According to a calculation of effective masses (r2SCAN on HSE06's structure, without spin-orbit coupling), monoclinic TlTaO<sub>3</sub> (thallium tantalum oxide) in C2/m has an energy separation between the CBM and the opposite-spin conduction band edge of 0.00 eV, an energy of the next band above the CBM at the same k-point, relative to the CBM of 0.70 eV, a minimum energy spacing between the highest and second-highest valence bands near the band edge of 0.07 eV, a lowest hole effective mass in any crystal direction of 1.63 m₀, a largest principal effective mass of holes of 12.87 m₀ and an energy separation between the VBM and the opposite-spin valence band edge of 0.00 eV. At the r2SCAN+rVV10 level, normal spinel MnGa<sub>2</sub>O<sub>4</sub> shows an incompressibility of 190 GPa. According to DFT-r2SCAN, the (010) surface of orthorhombic SrMg<sub>5</sub>Ge<sub>2</sub> (strontium magnesium germanide) in Immm has a surface energy γ of 0.69 J m⁻². At the r2SCAN+rVV10 level, the (01-12) surface of rhombohedral Sc-Ru-Zn compound Sc<sub>2</sub>RuZn<sub>3</sub> in R-3m shows a surface energy γ of 1.85 J m⁻². According to DFT-HSE06, beta-TaON (remark: without LO-TO splitting) has a maximum zone-center phonon frequency (no LO-TO splitting) of 857 cm^-1. Experimentally, it has a highest zone-centre phonon of 835 cm⁻¹ (powder, Raman at ambient conditions). According to DFT-HSE06, tetragonal ordered Cd<sub>0.5</sub>Zn<sub>0.5</sub>S in P-4m2 has a calculated min. direct gap of 2.52 eV, a calculated electronic band gap E<sub>g</sub> with SOC included of 2.49 eV, a density of 4.45 g cm⁻³ and an energy relative to the most stable decomposition products of 18 meV atom⁻¹. At the DFT-r2SCAN level, C at an interstitial site (C<sub>i</sub>) in triclinic Mg-Cd-In compound Mg<sub>2</sub>Cd<sub>3</sub>In<sub>6</sub> in P-1 shows a change in cell volume induced by one extra carbon atom of 0.4 Å³ and a change in total magnetization of the cell upon insertion of one C atom of 0.00 μ_B. At the r2SCAN, against HSE06's band edges level, F at an interstitial site (F<sub>i</sub>) in 2H-ZnS shows a position of the defect's donor level below E<sub>CBM</sub> of 3.00 eV, an E<sub>A</sub> − E<sub>V</sub> of 0.44 eV and a depth ΔE of the deepest defect level from the closer of E<sub>c</sub> and E<sub>v</sub> of 0.44 eV. According to DFT-r2SCAN, the (-212) surface of triclinic Pd<sub>13</sub>B<sub>2</sub> (palladium boride) in P-1 has a surface energy γ of 1.66 J m⁻². At the DFT-HSE06 level, pyrochlore Lu<sub>2</sub>Ti<sub>2</sub>O<sub>7</sub> in Fd-3m shows a mean atomic volume of 11.3 Å³/atom. At the DFT-r2SCAN level, trigonal Nb<sub>10</sub>Si<sub>6</sub>N in P-31m shows a ΔH<sub>f</sub> of -0.80 eV per atom. At the DFT-r2SCAN level, the (110) surface of orthorhombic InCl<sub>3</sub> (indium chloride) in Cmcm shows a surface energy γ of 0.07 J m⁻². At the HSE06 (on a learned potential's structures, which DFT didn't relax again where its forces were small, with any size correction from that potential's own relaxations, and in HSE06's lattice) level, orthorhombic Ti<sub>3</sub>GeO<sub>8</sub> in C222 (remark: here with no correction for the supercell's size) shows a HSE06 migration energy for three-dimensional vacancy-mediated O diffusion of 1.60 eV. At the DFT (LDA) level, diamond-cubic Ge in Fd-3m shows a mean atomic volume of 22.2 Å³/atom. Measurements on it find a volume of 22.63 Å³/atom (298 K, diffraction). According to DFT-r2SCAN, the (010) surface of orthorhombic SrMg<sub>2</sub>O<sub>3</sub> (strontium magnesium oxide) in Immm has a surface energy γ of 1.09 J m⁻². According to r2SCAN+rVV10, orthorhombic SnIBr in Pnma has a density of 5.27 g cm⁻³, an energy relative to the most stable decomposition products of -12 meV atom⁻¹ and a cohesive energy (E<sub>coh</sub>) of 2.82 eV per atom. At the DFT (LDA) level, the (0001) surface of hexagonal Nb<sub>3</sub>AlC<sub>2</sub> (niobium aluminum carbide) in P6<sub>3</sub>/mmc shows a surface energy γ of 2.52 J m⁻². At the RPBE level, the (001) surface of orthorhombic In-Sn-Bi compound InSn<sub>2</sub>Bi in Pmmn shows a WF of 3.85 eV. According to DFT-r2SCAN, the (11-21) surface of trigonal Ti-Mo-Ir compound Ti<sub>3</sub>MoIr<sub>2</sub> in P-3m1 has a WF of 3.89 eV. According to DFT-r2SCAN, hexagonal Y-Zn compound YZn<sub>5</sub> in P6/mmm has a ΔH<sub>f</sub> of -0.34 eV per atom. At the r2SCAN+rVV10 level, the (010) surface of orthorhombic HgBe<sub>2</sub>Se<sub>3</sub> (mercury beryllium selenide) in Fdd2 shows an E<sub>vac</sub> − E<sub>CBM</sub> (semilocal DFT) of 3.85 eV and a semilocal IP of 5.88 eV. At the HSEsol level, triclinic Ba<sub>15</sub>CuSn<sub>8</sub>Te<sub>24</sub> (barium copper tin telluride) in P1 (remark: the magnetic order is undecided) shows a magnetization M of 0.02 μB/atom. At the r2SCAN+rVV10 level, LaZn3Ge in Cmcm shows an incompressibility of 86 GPa. At the the tool for HSE06 with many-body dispersion level, 3R-TaS<sub>2</sub> (scheme: MBD-FI, parts: layers) shows an exfoliation energy (HSE06, no vdW correction) of -3.2 meV Å⁻². According to DFT-r2SCAN, Pr₂NdSi₂(111) surface in #127 has a surface energy γ of 1.11 J m⁻². At the r2SCAN+rVV10 level, the (111) surface of monoclinic Na<sub>6</sub>GaAs<sub>3</sub> (sodium gallium arsenide) in P2<sub>1</sub>/c shows a surface energy γ of 0.47 J m⁻². According to PBE0, triclinic Ba<sub>7</sub>Ge(O<sub>2</sub>)<sub>8</sub> in P1 (without spin polarization) has a density of 5.32 g cm⁻³. At the DFT-HSE06 level, tetragonal ordered CdTe<sub>0.2</sub>S<sub>0.8</sub> in I-4 shows a calculated min. direct gap of 1.91 eV and a calculated electronic band gap E<sub>g</sub> with SOC included of 1.79 eV. In the lab, CdTe0.2S0.8 (alloy, wurtzite, P63mc) shows an optical gap of 2.0 eV (film, direct allowed transition, optical transmission). According to DFT-r2SCAN, Sr2BN2I in P21/m has a density of 3.91 g cm⁻³, an energy relative to the most stable decomposition products of -17 meV atom⁻¹ and a cohesive energy (E<sub>coh</sub>) of 4.93 eV per atom. In experiments on Sr2BN2I (monoclinic), the density is 3.936 g/cm³ (calculated from X-ray cell). At the DFT-HSE06 level, rhombohedral Sn<sub>2</sub>O<sub>3</sub> (tin oxide) in R-3 shows a calculated band gap of 3.48 eV. At the DFT-HSE06 level, tetragonal RaMn<sub>2</sub>As<sub>2</sub> (radium manganese arsenide) in I4/mmm shows a calculated band gap of 1.14 eV. At the DFT-r2SCAN level, scheelite GdVO<sub>4</sub> (elements: metals) shows a minimum swap energy ΔE<sub>swap</sub> over pairs of unlike atoms of 5.47 eV.